Calculated properties

Zr3WN6 in Cmc21 / PET-OMAD-S (machine-learned potential) (remark: without LO-TO splitting) / highest-frequency Γ mode without LO–TO splitting: 926 cm⁻¹
Ta2O5 (tantalum pentoxide) in P-1 / r2SCAN+D3(BJ) (remark: doubtful: a label or description may not fit the structure that was computed) / mean atomic volume: 13.3 Å³/atom; vs measured: Ta2O5 (Pmmm): volume = 12.73 Å³/atom (diffraction)
Ge2Ir2Nb in I4/mmm / HSE / enthalpy of formation: -0.21 eV atom⁻¹
YIr2Ge2 in P4/nmm / r²SCAN / density: 11.59 g/cm3 / average nearest-neighbor distance: 2.589 angstrom / lattice constant a: 4.203 angstrom / c-axis lattice parameter: 10.04 angstrom / average distance from the Ir site to its first coordination shell: 2.468 angstrom
F6HgMgNa2 in R3, ordering with R3 symmetry, 50% of pairs unlike / vdW-DF (remark: doubtful: it includes the strain energy of another functional's geometry) / enthalpy of formation: -3.02 eV atom⁻¹
CoFeSiTi in P4_2/mmc / OFR2 (remark: doubtful: it includes the strain energy of another functional's geometry) / ΔE vs. F-43m order: 125.8 meV/atom
CuNi3Pt4 in I4/mmm / r2SCAN+rVV10 / enthalpy of formation: -0.13 eV atom⁻¹
Bi2Hf6Sn in P-62c / rMS-RPBEl / D(E) averaged from about 0.4 eV below to about 0.4 eV above EF: 0.654 states/eV per atom
Ag7Cu2 in P-31m / r2SCAN+D4 / D(E) averaged from about 0.2 eV below to about 0.2 eV above EF: 0.229 states/eV per atom
Sr2Pt4Si3 in I-4m2, -3% biaxial strain in the (100) plane, other dimensions held / DFT-LDA / calculated VBM–CBM gap: 0.00 eV
cubic NpPd3 / mBEEF / magnetization M: 0.00 μB/atom
O8SiSrTaV in P3 / LC-ωPBE / calculated lowest direct band-gap energy E_dir: 10.21 eV